AsIn2Sb [#122]
functional: HSE06+D3
volume: 30 Å³/atom

Be4CdTe5 [#119], As-on-Te substitution
functional: r2SCAN+rVV10, against HSE06's band edges
defect's deepest level, from the nearer band edge: 0.60 eV
As's acceptor level above the valence-band top: 0.60 eV

AlCa3Na3Sb4 [#186]
functional: r2SCAN+rVV10
formation energy: -0.9 eV/atom

Co4GaSe8 [#216], (100) surface
functional: RPBE
adsorption energy of H by RPBE: 0.32 eV

Bi3LaTe6 [#12]
functional: DFT-HSE06
computed band gap: 1.2 eV

PaTc2Ti [#225], (311) surface
functional: DFT-r2SCAN
work function: 3.2 eV

Ge2LuNi2 [#139]
functional: r2SCAN+rVV10
formation energy: -0.7 eV/atom

MoNiB2 [Pnma]
functional: DFT-r2SCAN
density: 7.93 g/cm³
energy above competing phases: 21 meV/atom
cohesive energy: 6.06 eV/atom
states at Fermi level: 0.23 per eV per atom

GeO4Zn2 [#62], (310) surface
functional: DFT-r2SCAN
surface energy: 0.8 J/m2

Fe13Ge2 [#2], (11-2) surface
functional: DFT-r2SCAN
work function: 4.7 eV

Zr5NbC6 [C2/m]
functional: DFT (LDA)
formation energy: -0.9 eV/atom

InO6ReSr [#163], (2-1-12) surface
functional: DFT-r2SCAN
surface energy: 0.8 J/m2

ErN2Nb [#194]
functional: DFT-r2SCAN
volume: 12 Å³/atom

BaLi2S4Si [#121], (100) surface
functional: DFT-r2SCAN
surface energy: 0.5 J/m2

SeTaTi [#129], (001) surface
functional: r2SCAN+rVV10
work function: 4.0 eV

Ti2GaN [P63/mmc]
functional: DFT-HSE06
computed band gap: 0.0 eV

RbDy2Ag3Te5 [Cmcm]
functional: the study of doping limits (r2SCAN, against HSE06's band edges)
n-type doping limit below the conduction-band bottom: 1.116 eV
p-type doping limit above the valence-band top: -0.32 eV

In2SnTe [#115]
functional: DFT-r2SCAN
density: 5.40 g/cm³
energy above competing phases: 17 meV/atom
cohesive energy: 2.81 eV/atom

BiLiO3 [#56]
functional: an optimally tuned hybrid (PBE-based)
tuned share of exact exchange at short range: 19.1 %
spread of the Wannier function that it's tuned on: 0.90 Å²

Ge26LiTe27 [#225]
functional: HSEsol
formation energy: -0.1 eV/atom

normal spinel In2MgS4
functional: DFT-r2SCAN
bulk modulus: 73 GPa

HfPtZn2 [#225]
functional: DFT-r2SCAN
volume: 15 Å³/atom

BY [#166]
functional: r2SCAN+rVV10
density: 4.85 g/cm³
energy above competing phases: 60 meV/atom
cohesive energy: 5.75 eV/atom

Mg16HfSn15P32 [I-4]
functional: r2SCANh
computed band gap with spin-orbit coupling: 2.23 eV
density: 3.48 g/cm³
energy above competing phases: 21 meV/atom

tetragonal CeC2 [I4/mmm], (110) surface
functional: r2SCAN+rVV10
work function: 2.5 eV
measured: CeC2 (I4/mmm): work function 2.49 eV

MnO4V [#15]
functional: DFT-r2SCAN
formation energy: -2.3 eV/atom

Nb8O48Sb8SnTi7 [#1], (110) surface
functional: DFT-r2SCAN
surface energy: 0.9 J/m2

DyLiO2 [#62]
functional: DFT-r2SCAN
volume: 12 Å³/atom
measured: DyLiO2 (P21/c): volume 13.18 Å³/atom (diffraction)

BiVO4 [Pbcn]
functional: DFT-HSE06
computed least direct gap: 3.92 eV
density: 6.67 g/cm³
energy above competing phases: 19 meV/atom
measured: density 6.57 g/cm³ (pucherite)

SmSb3Se6 [P21/m], (10-2) surface
functional: r2SCAN+rVV10
surface energy: 0.3 J/m2

CoCuS4 [#14]
functional: DFT-r2SCAN
bulk modulus: 99 GPa

Ga2Li3Ni4 [#164]
functional: DFT-r2SCAN
shear modulus: 62 GPa
Young's modulus: 156 GPa